Mg2CuO2Cl (space group R-3m, rhombohedral)
functional: hybrid DFT (HSE06)
calculated band gap: 3.65 eV

ZrK2O3 (space group C2/m, monoclinic)
functional: r²SCAN+rVV10
net magnetic moment: 0.00 μB/atom

ilmenite-type NbNaO3
functional: evGW0 from r²SCAN
least direct gap by evGW0: 6.66 eV
observed: NbNaO3 (Pbcm): smallest direct gap 4.45 eV (295 K, spectroscopic ellipsometry)

LaSiI (space group P-3m1)
functional: r²SCAN+rVV10
density: 5.34 g/cm³
energy above competing phases: -23 meV/atom
cohesive energy: 4.78 eV/atom
states at Fermi level: 0.29 per eV per atom

GeO2 doped to 10^18 cm⁻³ with aluminum and grown at 1000 °C in 10^0 bar of hydrogen with the anion chemical potential a fraction 0.75 of the way from the anion-poor to the anion-rich limit
functional: VASP (PBEsol with hybrid band edges)
remark: hydrogen from H2 or its compound with the anion, whichever gives it the lower chemical potential
acceptor level: 0.313 eV

YCaOF3 (space group P4/nmm, tetragonal)
functional: r²SCAN+rVV10
formation energy: -4.27 eV/atom

Mg3Pd2Hg (space group P4/mmm)
functional: DFT (r2SCAN)
calculated band gap: 0.00 eV

AlIrLa (space group P4/nmm, tetragonal)
functional: DFT (r2SCAN)
volume: 21.8 Å³/atom

CoSrN (space group Cmcm, orthorhombic)
functional: r²SCAN+rVV10
formation energy: -0.58 eV/atom

Sr3Sb2O3 (space group P63mc, hexagonal)
functional: DFT (r2SCAN)
volume: 23.8 Å³/atom

LaNaSiSe4 (space group P21, monoclinic)
functional: r²SCAN+rVV10
net magnetic moment: 0.00 μB/atom

Ti4N5 (space group P-1, triclinic)
functional: DFT (r2SCAN)
density: 4.71 g/cm³
cohesive energy: 6.46 eV/atom
states at Fermi level: 0.21 per eV per atom

H3C–Si–S–Si–OCH3 surface dimer
functional: Quantum ESPRESSO (PBE, equivalent core)
O 1s shift: -0.17 eV
Si 2p shift of the left atom: 0.68 eV
Si 2p shift of the right atom: 1.24 eV

InPtTi (space group F-43m, cubic)
functional: r²SCAN+rVV10
density: 9.95 g/cm³
energy above competing phases: 94 meV/atom
cohesive energy: 5.21 eV/atom
states at Fermi level: 1.09 per eV per atom

Sn2Ni2La (space group P4/nmm, tetragonal), (100) face
functional: RPBE
adsorption energy of C by RPBE: 2.33 eV

AgLiO2 (space group I4122, tetragonal), (101) face
functional: r²SCAN+rVV10
remark: may be polar
surface energy: 1.23 J/m2